Calculated properties

tetragonal ZnGa2SiAs4 (I-4, No. 82); DD-RSH-CAM with spin-orbit coupling; computed band gap 1.31 eV
orthorhombic Sr12Ni4O19 (Pmmm, No. 47); r2SCAN meta-GGA; density 5.34 g/cm³; energy above competing phases 32 meV/atom; cohesive energy 5.10 eV/atom; states at Fermi level 0.08 per eV per atom
tetragonal RbMnP (P4/nmm, No. 129); r²SCAN+rVV10; largest atomic moment 3.91 μB; magnetisation 0.00 T; lead of parallel spins over the best other order -440 meV per magnetic atom; vs experiment: ordered moment 3.87 μB (powder, for Mn, 12.5 K, neutron diffraction)
triclinic Y3GaO6 (P-1, No. 2); r²SCAN+U; net moment 0.00 μB/atom
cubic Sc2RuAl (Fm-3m, No. 225); r2SCAN meta-GGA; shear modulus 45.6 GPa; Young's modulus 121 GPa
monoclinic Cu2Ta4O11 (C2/c, No. 15); r2SCAN meta-GGA; energy of formation -2.60 eV/atom
zinc-blende CdSe (F-43m, No. 216); r²SCAN+rVV10; shear modulus 14 GPa; Young's modulus 40 GPa; vs experiment: CdSe (F-43m): Young's modulus 53 GPa (film, on GaSb (211)B substrate, nanoindentation); CdSe (P63mc): shear modulus 15.3 GPa
TaRu7 (P-6m2); r2SCAN meta-GGA; bulk modulus 313 GPa
triclinic BiAl2Se5 (P1, No. 1); r²SCAN+rVV10; volume 27.6 Å³/atom
Co2Ti3V(PO4)6 (R3); r²SCAN+U; energy of formation -2.60 eV/atom
monoclinic SrMnRuO5 (C2, No. 5), (111) facet; r2SCAN meta-GGA (remark: may be polar); surface energy 0.67 J/m2
monoclinic Li4Mn3V(PO4)4 (Pm, No. 6); r²SCAN+U; gain of a spin spiral over the lowest collinear order 0.0 meV per magnetic atom; share of a twist's cost that competing couplings take away 20 %; angle from collinear of the spiral's nearest spins that turn 0.00 °; twist of the spin spiral 0 ° per nm
monoclinic AgMnSbO4F2 (P2_1/c, No. 14); r²SCAN+U+rVV10; computed least direct gap 1.10 eV
Si3S4 (Cmmm); r²SCAN+rVV10; density 2.06 g/cm³; energy above competing phases 319 meV/atom; cohesive energy 4.15 eV/atom; states at Fermi level 0.11 per eV per atom
orthorhombic LiCaAs (Pnma, No. 62); r²SCAN+rVV10; volume 20.2 Å³/atom
monoclinic AlGe5Bi2 (C2/m, No. 12); r²SCAN+rVV10; energy of formation 0.06 eV/atom